Task: estimate the r²SCAN result for titanium(IV) telluride (Fd-3m, No. 227).
Answer: atomic volume 28.5 Å3/atom
As measured, TiTe2 (P-3m1) has a volume of 26.76 Å³/atom (diffraction).

Task: estimate the r²SCAN result for ordered Mg₀.₅Cd₀.₅O (C2/c, No. 15) (remark: without LO-TO splitting).
Answer: top zone-centre optical mode 566 cm⁻¹

Q: What does MN15 give for Mg2SSe (P-4m2)?
A: The computed energy gap is 5.03 eV.

Task: estimate the GGA-PBEsol result for WHfSi₂ (P2₁/m, No. 11).
Answer: lowest zone-center optical phonon frequency (negative if imaginary) 97.24 cm⁻¹, dimensionless electron–phonon coupling λel-ph 0.365 and conduction-electron mean free path at 300 K 6.966 nm

Q: What does r²SCAN give for KInAg2F4 (Pm)?
A: The lowest zone-center optical phonon frequency (negative if imaginary) is 27.22 cm⁻¹.

Task: estimate the GGA-PBEsol result for IrAg₃ (Cmmm, No. 65) (on the lattice of IrRh3).
Answer: density of states within about 0.2 eV of the Fermi energy 0.570 states/eV per atom, average band velocity magnitude at EF 5.040 10⁵ m/s, Drude plasma energy ħω_p averaged over directions 6.581 eV and directionally averaged resistivity–mean free path product 7.881 10⁻¹⁶ Ω m²

Task: estimate the r²SCAN result for CrPb₃SeTe₃ (R3m, No. 160).
Answer: density of states within about 0.2 eV of the Fermi energy 0.435 states/eV per atom, spin polarisation near the Fermi level 99.97 % and largest single-site spin moment (m_max) 3.995 μB

Task: estimate the r²SCAN result for MgScCu₂ (Fm-3m, No. 225) (+2% biaxial strain in the (111) plane, other dimensions held).
Answer: mean NN distance 2.743 Å, shortest Cu nearest-neighbour distance 2.738 Å and distance from copper to the furthest atom in its first coordination sphere 2.801 Å

Q: What does GGA-PBEsol give for Ti₅Cu (Cmmm, No. 65) (remark: without LO-TO splitting)?
A: The top zone-centre optical mode is 267 cm⁻¹.

Task: estimate the r²SCAN result for Ac₃LuO₄Se₂ (Cm, No. 8).
Answer: hole effective mass (harmonic mean over directions) 1.134 m_0, highest Gamma-point phonon wavenumber of the calculated cell 465.8 cm⁻¹ and energy relative to the composition-weighted average of Ac₂O₂Se and Lu₂O₂Se in their P-3m1 forms 65.85 meV/atom

Q: What does HSE give for α-hafnium metal?
A: The computed energy gap is 0.00 eV.
In experiments on it, the band gap is 0 eV (hcp, a metal, no gap).

Q: What does SevenNet-0 (machine-learned potential) give for B2 RhIn (-3% biaxial strain in the (001) plane, other dimensions held) (remark: without LO-TO splitting)?
A: The top zone-centre optical mode is 182 cm⁻¹.